Calculated properties

Task: estimate the r²SCAN-L result for a sheet of Sn2SeTe (ε_biax = +1.2% in plane).
Answer: theoretical band gap 0.90 eV

Task: estimate the HSE06 result for orthorhombic Y3NbO7 (Pnma) (fixed La3NbO7 cell).
Answer: theoretical band gap 4.38 eV

Q: What does mTASK give for tetragonal Li2SrNb2O7 (I4/mmm) ((001) plane strained biaxially by -0.5%)?
A: The theoretical band gap is 2.67 eV.

Q: What does M06-SX give for tetragonal YScAu2Cd2 (P4/mmm) ((110) plane strained biaxially by +3%)?
A: The theoretical band gap is 0.00 eV.

Task: estimate the HSE06 result for monoclinic In2Zr2Se3S3 (Pm) (+3% biaxial strain in (001), no Poisson relaxation).
Answer: theoretical band gap 0.00 eV

Q: What does HSE06 give for LaMn7O12 (Im-3) (at 6 GPa)?
A: The theoretical band gap is 0.00 eV.

Q: What does HSE06+D3(BJ) give for triclinic C4N5S3 (P-1) (at 1.5 GPa)?
A: The theoretical band gap is 0.00 eV.

Q: What does DD-RSH-CAM give for triclinic C9H9NO2 (P-1)?
A: The theoretical band gap is 5.66 eV.

Q: What does HSE06+D3 give for triclinic C26H18Se2 (P-1)?
A: The theoretical band gap is 2.70 eV.

Q: What does r²SCAN+rVV10+SOC give for CrSeS (P3m1)?
A: The theoretical band gap is 0.00 eV.

Q: What does PBEsol+SOC give for hexagonal Mn3SnGe2 (P6/mmm)?
A: The theoretical band gap is 0.00 eV.

Task: estimate the HSE06 result for rhombohedral Be2Zn5S7 (R3m).
Answer: theoretical band gap 3.70 eV

Q: What does r²SCAN+rVV10 give for orthorhombic CsNaMgPb (Ama2) (ε_[001] = -1.5%, uniaxial)?
A: The theoretical band gap is 0.00 eV.

Task: estimate the r2SCAN result for tetragonal TiLiAu (I4mm) (remark: not the ground state).
Answer: theoretical band gap 0.00 eV

Q: What does HSE06 give for monoclinic CoPt3Pd4 (C2/m) (fixed CoPt3Ni4 cell)?
A: The theoretical band gap is 0.00 eV.

Q: What does PBEsol+D3 give for monoclinic As2Se3 (arsenic(III) selenide) (C2/m) (at 3 GPa)?
A: The theoretical band gap is 0.46 eV.
When As2Se3 (P21/c) is measured, the band gap is 1.99 eV (an indirect gap, at 10 K, by electroabsorption, on a single crystal).

Task: estimate the HSE06 result for CoIn2 (P6222) (at 7.5 GPa).
Answer: theoretical band gap 0.00 eV

Q: What does HSE06 give for tetragonal YHf2Al4 (I4/mmm) ((001) plane strained biaxially by +1.6%)?
A: The theoretical band gap is 0.00 eV.

Q: What does HSE06 give for monoclinic CaPbP2O8 (C2/c) (fixed CaGeP2O8 cell)?
A: The theoretical band gap is 3.87 eV.

Task: estimate the HSE06 result for Ti6RuPd (Pm-3).
Answer: theoretical band gap 0.00 eV

Q: What does PBEsol+DMFT give for Fe6GaCd (P4/mmm) (on the lattice of Fe6GaIn)?
A: The theoretical band gap is 0.00 eV.

Task: estimate the SCAN+rVV10 result for rhombohedral BiInS3 (R3m) (fixed BiInSe3 cell).
Answer: theoretical band gap 1.36 eV
When BiInS3 (Pnma) is measured, the band gap is 1.3 eV (film, 500 nm, optical absorption).

Task: estimate the HSE06 result for orthorhombic La4PSbAs2 (Cmmm) (-2.25% biaxial strain in (001), no Poisson relaxation).
Answer: theoretical band gap 0.00 eV

Q: What does PBEsol give for hexagonal TiCo7 (P-6m2) ((0001) plane strained biaxially by -1.5%)?
A: The theoretical band gap is 0.00 eV.